DFT results

Formula  Symmetry  System  experimental value  Theory  Remark  Volume [Å³ per atom]
CsCuI2  No. 129  -  -  r2SCAN  -  38.6
SeO2  No. 26  -  SeO2 (P42/mbc): volume = 14.65 Å³/atom (173 K, diffraction)  r2SCAN+D3(BJ)  -  14.2
Hf3Zr3As3P2N  No. 8  -  -  PET-OMAD-S (machine-learned potential)  -  17.6
Hg5SeTe4  R3m  -  -  PET-OMat-S (machine-learned potential)  -  35.8
Pb6Se2S3  No. 5  -  -  PET-OMat-S (machine-learned potential)  -  29.3
K3NaSiCN4  No. 8  -  -  PBEsol  -  18.5
KLaPo2  No. 194  -  -  PBEsol  -  40.2
MgZnSn2As4  No. 82  ε_biax = +1% in the (100) plane  -  LC-ωPBE  -  25.4
HgMg4Se4Te  No. 44  -  -  PET-OMAD-S (machine-learned potential)  -  28.0
stannite-type Cu2HgSiTe4  -  -  -  LDA  -  26.7
WZnAl2  No. 119  -  -  r2SCAN  -  14.5
K2TeBr4I2  No. 87  ε_biax = -3% in the (001) plane  -  r2SCAN  -  36.0
magnetite (Fe3O4)  -  uniaxial strain ∥ [001]: +1.5%  unstrained Fe3O4 (Fd-3m): volume = 10.53 Å³/atom (10 K, diffraction)  r2SCAN  -  10.8
W2Rh  No. 227  -  -  LDA  -  15.6
Hf3TaPd2Sb6  Fmm2  -  -  r2SCAN  -  21.7
MgZnO2  P-6m2  at 2 GPa  -  PBEsol+D3(BJ)  -  10.8
TiAuAg2  No. 139  -  -  rSCAN  doubtful: it relaxed to a cell whose proportions differ from the given one's by over 8%  17.1
ZnGeAs2  No. 33  -  ZnGeAs2 (I-42d): volume = 22.40 Å³/atom (diffraction)  HSE06  -  22.8
YCrSi  No. 129  -  -  SevenNet-l3i5 (machine-learned potential)  not the ground state  19.2
ScIrCoIn  No. 216  -  -  HSE06  -  15.7
Sc4GeO8  No. 12  -  -  rigid-ion Morse (force field)  -  13.0
Lu2TeSeH2  P-6m2  2 + 2 superlattice  -  PET-OMat-S (machine-learned potential)  -  17.0
YCuP2  I-4m2  -  YCuP2 (Cmme): volume = 17.13 Å³/atom (diffraction)  HSE06  -  17.7
Y6BiO12  No. 148  uniaxial strain ∥ [0001]: -0.8%  -  MACE-MPA-0 (machine-learned potential)  -  14.3